| Crystal | Symmetry | Method | PBEsol volume at 300 K including vibrational effects [A^3/atom] | expt. |
|---|---|---|---|---|
| perovskite KMgF3 | Pm-3m | PBEsol, at 300 K with vibrations | 13.03 | volume = 12.67 Å³/atom (diffraction) |